Calculated properties

GW (G₀W₀@r2SCAN) run on In3GaP3As (Amm2, orthorhombic), +2% biaxial strain in the (001) plane finished: computed minimum direct band gap = 1.028 eV
CAM-B3LYP run on MgNbOsGa (F-43m) finished: computed minimum direct band gap = 3.752 eV
SCAN run on ZnInAlTe4 (I-4, tetragonal) finished: computed minimum direct band gap = 1.390 eV
hybrid DFT (HSE06) run on AgHg2GaSe4 (I-42m, tetragonal), on the lattice of AgCd2GaSe4 finished: computed minimum direct band gap = 0.611 eV
hybrid DFT (HSE06) run on Li4SrSb2 (R-3m, rhombohedral) finished: computed minimum direct band gap = 2.117 eV
PBEsol+D3 run on GaAlB2N4 (Amm2, orthorhombic), +1.6% biaxial strain in the (001) plane finished: computed minimum direct band gap = 3.002 eV
DFT (PBEsol) run on tetragonal PbTiO3 (P4mm), +1.5% biaxial strain in the (110) plane finished: computed minimum direct band gap = 2.431 eV
DFT (PBEsol) run on aluminium nitride (AlN) (Fm-3m, cubic), +2.4% shear strain between [110] and [001] finished: computed minimum direct band gap = 5.481 eV; vs experiment: AlN (F-43m): smallest direct gap = 5.93 eV (film, spectroscopic ellipsometry)
HSEsol run on FrK4Br5 (Immm, orthorhombic), +2.4% uniaxial strain along [010] finished: computed minimum direct band gap = 5.148 eV
hybrid DFT (HSE06) run on Li2Ba2SbAs (P-6m2, hexagonal) finished: computed minimum direct band gap = 1.407 eV
GW (G₀W₀@r2SCAN) run on LaAuSe2 (Pnnm, orthorhombic), on the lattice of LaAuS2 finished: computed minimum direct band gap = 1.917 eV
DD-RSH-CAM run on scandium orthoaluminate (ScAlO3) (R3c, rhombohedral) finished: computed minimum direct band gap = 8.393 eV